DFT results

At the PBEsol+SOC level, H4CoO2Br2 (C2/m) shows a largest on-site spin moment of 2.482 μ_B and a largest magnitude of the atomic orbital moment μ_L of 0.198 μ_B. At the LDA level, the (100) Ta2WMn surface (Pmma) (8.9 Å film) shows a calculated E_gap of 0.0 eV. At the PBEsol level, the (110) Cu2HgSiS2Se2 surface (Fmm2) (8.3 Å film) (remark: doubtful: the gap is so narrow that the bands may be crossed or inverted) shows a calculated E_gap of 0.1 eV. According to PBEsol, the (110) surface plane of BiO2 (bismuth dioxide) (C2/c) (15.4 Å film) has a calculated E_gap of 0.0 eV. When bulk BiO2 (C2/c) is measured, the optical gap is 2.0 eV (at an unstated temperature).